{"compound": "1T-PtSe2", "space_group": "No. 164", "method": "rVV10", "unit-cell edge length a [Å]": 3.824, "c [Å]": 5.167, "measured": "a = 3.728, c = 5.081 Å (1T)"}
{"compound": "intermetallic LaZrPd2", "space_group": "No. 123", "system": "(110) surface, 7.1 Å film", "method": "HSE06", "remark": "doubtful: it includes the strain energy of another functional's geometry", "E_surf [J m-2]": 0.97}
{"compound": "PdAl4Si (palladium aluminum silicide)", "space_group": "No. 141", "system": "V_Si^{×}, 48-atom cell, from the pure elements", "method": "PBEsol", "energy of formation [eV]": 1.02}
{"compound": "intermetallic MgIn2", "space_group": "No. 15", "system": "(001) surface, 13.7 Å film", "method": "r2SCAN+D3(BJ)", "average DOS within approximately ±0.2 eV of the Fermi level [states/eV per atom]": 0.407}
{"compound": "Cd5S2Se3", "space_group": "No. 160", "system": "(11-20) surface, 8.5 Å film", "method": "HISS", "calculated bandgap energy [eV]": 2.73}
{"compound": "L12 Ni3Cr", "space_group": "No. 221", "method": "vdW-DF2", "average DOS within approximately ±0.4 eV of the Fermi level [states/eV per atom]": 1.396, "spin polarization near EF [%]": 59.96, "highest spin magnetic moment among all atomic sites [μB]": 2.264}
{"compound": "CrPd5P (chromium palladium phosphide)", "space_group": "No. 123", "system": "Se_P, 1 in 4", "method": "PBEsol", "unit-cell edge length a [Å]": 3.895, "c [Å]": 6.776, "mean distance between the dopant and its 8 nearest neighbours [Å]": 2.467, "per-atom volume change ΔV/V0 [%]": 1.615}
{"compound": "Ru5Pt4", "space_group": "I4/mmm", "system": "(100) surface, 8.1 Å film", "method": "PBEsol", "average DOS within approximately ±0.2 eV of the Fermi level [states/eV per atom]": 1.196}
{"compound": "CsCaP (cesium calcium phosphide)", "space_group": "No. 129", "system": "V_P^{×}, 48-atom cell", "method": "HSE06", "calculated largest spacing between adjacent energy levels near the Fermi level [eV]": 1.360, "highest spin magnetic moment among all atomic sites [μB]": 0.026}
{"compound": "MoBiF6 (molybdenum bismuth fluoride)", "space_group": "No. 148", "system": "V_Bi^{×}, 32-atom cell", "method": "r2SCAN", "mean outward relaxation of the nearest neighbours around the defect [Å]": 0.263, "maximum host-atom displacement Δr_max [Å]": 0.265}
{"compound": "AgSn2Bi", "space_group": "Cmcm", "system": "(001) surface, 8.5 Å film", "method": "PBEsol", "remark": "doubtful", "work function Φ [eV]": 4.29}
{"compound": "PtPdSi2", "space_group": "P21/m", "system": "Al substituting for Si (site 1 of 2), under -2% of biaxial strain in the (100) plane (on the ordered crystal's own axes), 25% Al", "method": "rSCAN", "average DOS within approximately ±0.4 eV of the Fermi level [states/eV per atom]": 0.208}
{"compound": "CuB2SnO6", "space_group": "No. 2", "method": "r2SCAN", "highest spin magnetic moment among all atomic sites [μB]": 0.736}
{"compound": "W2Ta2S3Se5", "space_group": "No. 156", "system": "Se_S^{×} (site 2 of 3), 36-atom cell", "method": "r2SCAN+rVV10", "mean outward relaxation of the nearest neighbours around the defect [Å]": 0.048, "maximum host-atom displacement Δr_max [Å]": 0.050}
{"compound": "intermetallic Hf3RhPd2Al3", "space_group": "No. 189", "system": "(10-10) surface, 6.2 Å film", "method": "HSEsol", "work function Φ [eV]": 3.76}
{"compound": "AlGa3P2As2", "space_group": "No. 38", "method": "RS-DDH", "calculated largest spacing between adjacent energy levels near the Fermi level [eV]": 1.845, "calculated E_gap (HOMO-LUMO) [eV]": 1.845}